DFT results

compound, symmetry, theory, average volume per atom [A^3/atom], expt.
NaCl-type holmium mononitride, -, DFT (LDA), 13.6, volume = 14.47 Å³/atom (diffraction)
sillenite Bi12TiO20, -, DFT (r2SCAN), 16.2, "volume = 16.09 Å³/atom (293 K, diffraction)"
dichromium nitride, P-31m, vdW-DF-cx, 9.4, volume = 9.97 Å³/atom (diffraction)
Heusler Ni2NbGa, -, DFT (r2SCAN), 13.1, -
Y5Pb3 intermetallic, P63/mcm, revTPSS, 28.9, -
bixbyite indium(III) oxide, -, DFT (PBEsol), 13.1, volume = 12.94 Å³/atom (diffraction)
potassium peroxide, Cmce, vdW-DF2, 20.0, volume = 19.10 Å³/atom (diffraction)
Bi2Mo2O9, P21/c, revPBE, 16.4, volume = 14.81 Å³/atom (diffraction)